At the MS0 level, the (110) surface of SnS2 (I-42d) (10.1 Å film) shows a surface energy σ of 0.60 J m⁻².
At the DFT-LDA level, the (001) surface of IrAg2Zn8 (Immm) (11.4 Å film) shows a calculated band gap Eg of 0.00 eV.
At the PET-OMat-S (machine-learned potential) level, LuAg4 (I4/m) shows a mean atomic volume of 19.1 Å³ per atom. In the lab, LuAg4 (I4/m) shows a volume of 18.50 Å³/atom (diffraction).
According to GGA-PBEsol, a neutral Au vacancy (next to 5 In and 3 Sb) in Au4In3Sn3Sb2 (Cm) (36-atom cell, from the pure elements) has an E_f of 0.94 eV.